First-principles data

tetragonal Al₂RuW [I4/mmm] (on the lattice of WRuNi2) was studied in DFT-PBEsol, where its basal-plane resistivity due to electron-phonon scattering at 300 K equals 12.18 micro-ohm cm, its phonon-limited resistivity along the c axis at 300 K equals 11.73 micro-ohm cm, its e-ph coupling constant equals 0.593 and its electron mean free path (EMFP) at 300 K equals 6.040 nm. tetragonal GeLa₄Ru₄Si₃ [I4mm] (at 0.5 GPa) was studied in DFT-r2SCAN, where its cell volume per atom equals 21.6 Å3/atom. Within PET-MAD-S 1.6 (machine-learned potential), monoclinic CsH₂N [Cm] (+2% biaxial strain in the (100) plane) (remark: doubtful: it relaxed to a cell whose proportions differ from the given one's by over 8%) is found to have a half-trace of the in-plane stress tensor (compression negative) of 0.367 GPa. Within DFT-r2SCAN, trigonal LuRb₂S₄Sc [P3̄m1] is found to have a lowest zone-center optical phonon frequency (negative if imaginary) of 46.69 cm^-1, a mean high-frequency relative permittivity of 4.823, a polarization-averaged long-wavelength refractive index of 2.196 and a birefringence n_∥ − n_⊥ relative to the optic axis of -0.254. orthorhombic Cu₂GeO₆Sn [Pmm2] was studied in rVV10 (remark: not the ground state), where its D(E) averaged from about 0.4 eV below to about 0.4 eV above E_F equals 0.204 states/eV per atom, its electron spin polarization in an energy window around E_F equals -30.00 %, its maximum phonon frequency at Γ (simulation cell) equals 702.3 cm^-1 and its largest on-site spin moment equals 0.597 Bohr magnetons. Within HSE03, tetragonal ordered SnS₀.₅Se₀.₅ [I4₁/amd] (at 2 GPa) is found to have a cell volume per atom of 25.1 Å3/atom. CsHO [Cmc21] (-3% biaxial strain in the (001) plane) was studied in DFT-r2SCAN, where its cell volume per atom equals 18.1 Å3/atom. Within DFT-PBEsol, NbRhPb [F-43m] is found to have a cell volume per atom of 20.0 Å3/atom. monoclinic BaNiO₄Sr₂ [C2/c] was studied in PBEsol+DMFT, where its maximum long-time d-shell magnetic moment in the paramagnetic phase equals 1.876 Bohr magnetons and its highest instantaneous on-site magnetic moment of the d electrons equals 1.920 Bohr magnetons. cubic RhRuTa₂ [Fm3̄m] was studied in PET-OMat-S (machine-learned potential) (remark: doubtful: the cell is unstable against strain in DFT), where its stiffness matrix element C11 equals 109.1 GPa, its stiffness matrix element C12 equals 281.6 GPa and its stiffness matrix element C44 equals 41.58 GPa. tetragonal Cu₃Mg₂Sc₂Zn [P4̄m2] was studied in DFT (LDA), where its calculated bandgap equals 0.00 eV. Within MACE-MPA-0 (machine-learned potential), tetragonal ordered Ge₀.₉Si₀.₁ [I4̄] is found to have an arithmetic mean of the Voigt and Reuss shear moduli of 43.22 GPa, a Young's modulus (Voigt–Reuss–Hill average) of 108.8 GPa, a stiffness matrix element C11 of 124.6 GPa, a stiffness matrix element C12 of 46.12 GPa, a stiffness matrix element C13 of 54.82 GPa and a stiffness matrix element C33 of 114.7 GPa. monoclinic GeN₄SiZn₂ [Pc] was studied in DFT-PBEsol, where its CBM effective mass equals 0.26 m_0. trigonal SSeTe₂Zr₂ [P3m1] (+0.5% uniaxial strain along [11-20]) was studied in r²SCAN+D3(BJ) (remark: without LO-TO splitting), where its highest Γ-point phonon frequency equals 289 cm^-1. BaSrMg4Cu4 [Cmmm] was studied in PET-OMat-S (machine-learned potential), where its bulk modulus K equals 38 GPa. Within DFT-r2SCAN, orthorhombic BiTeZn [Pmn2₁] (remark: doubtful) is found to have a D(E) averaged from about 0.2 eV below to about 0.2 eV above E_F of 0.354 states/eV per atom. tetragonal AgCuIn₂Se₄ [I4̄] (at 4 GPa) was studied in DFT-r2SCAN (remark: without LO-TO splitting), where its highest Γ-point phonon frequency equals 232 cm^-1. L12 Cu₃Fe was studied in WC (remark: not the ground state; without LO-TO splitting), where its highest Γ-point phonon frequency equals 280 cm^-1. Within DFT-r2SCAN, orthorhombic SnTaV [Imma] (on the lattice of TaVGa) is found to have a D(E) averaged from about 0.2 eV below to about 0.2 eV above E_F of 0.629 states/eV per atom. cubic AgIrSc₂ [Fm3̄m] (on the lattice of Sc2IrCu) was studied in DFT-r2SCAN, where its bulk resistivity at room temperature equals 9.2 micro-ohm cm. Within DFT-PBEsol, Cs2AgCl [Cmcm] is found to have a bulk modulus K of 10 GPa. hexagonal CNiV [P6̄2m] (on the lattice of TiNiC) was studied in DFT-HSE06, where its D(E) averaged from about 0.2 eV below to about 0.2 eV above E_F equals 0.125 states/eV per atom, its electron spin polarization in an energy window around E_F equals 22.68 % and its largest on-site spin moment equals 1.234 Bohr magnetons. Experimentally, As2Te3 (C2/m) has a volume of 28.35 Å³/atom (300 K, diffraction). alpha-As₂Te₃ was studied in r²SCAN+D3(BJ), where its cell volume per atom equals 29.1 Å3/atom. orthorhombic AgO₃Ru [Pmmm] was studied in DFT-PBEsol, where its D(E) averaged from about 0.2 eV below to about 0.2 eV above E_F equals 0.581 states/eV per atom, its arithmetic mean of the Voigt and Reuss shear moduli equals 45.99 GPa, its Young's modulus (Voigt–Reuss–Hill average) equals 126.2 GPa, its Poisson's ratio (Hill) equals 0.372, its polycrystalline longitudinal elastic wave velocity v_l equals 5.577 km s⁻¹ and its transverse sound velocity v_t of the polycrystalline aggregate equals 2.520 km s⁻¹. rhombohedral Al₄As₄MgSe [R3m] (on the lattice of CdAl4As4Se) was studied in B3PW91, where its calculated min. direct gap equals 2.752 eV. Within MACE-MPA-0 (machine-learned potential), Y2NiN2 [I4/mmm] (remark: without LO-TO splitting) is found to have a highest Γ-point phonon frequency of 511 cm^-1. Within r²SCAN+rVV10, Bi2As2STe5 [R3m] (on the lattice of Bi2Sb2STe5) is found to have a mean nearest-neighbour distance of 2.938 Å and a mean As-site bond distance (CN = 6) of 2.974 Å. Within DFT-HSE06, tetragonal S₂V [P4₂/mnm] is found to have a D(E) averaged from about 0.2 eV below to about 0.2 eV above E_F of 0.491 states/eV per atom. orthorhombic BiSb₃Ti₄Zr₄ [Amm2] was studied in SOGGA, where its D(E) averaged from about 0.4 eV below to about 0.4 eV above E_F equals 0.915 states/eV per atom. rhombohedral Be₆S₂Se₅Zn [R3m] was studied in DFT-r2SCAN, where its hole effective mass (harmonic mean over directions) equals 0.488 m_0. Experiment gives O3Sc2 (Ia-3) a highest zone-centre phonon of 669 cm⁻¹ (powder, Raman). Within DFT-r2SCAN, rhombohedral O₃Sc₂ [R3̄] (remark: without LO-TO splitting) is found to have a highest Γ-point phonon frequency of 656 cm^-1. In the lab, Ba2In2O5 (Ima2) shows an optical gap of 2.94 eV (at an unstated temperature, by diffuse reflectance spectroscopy, on a polycrystal). Within DFT-HSE06, Ba2In2O5 [C2/m] is found to have a calculated bandgap of 3.18 eV.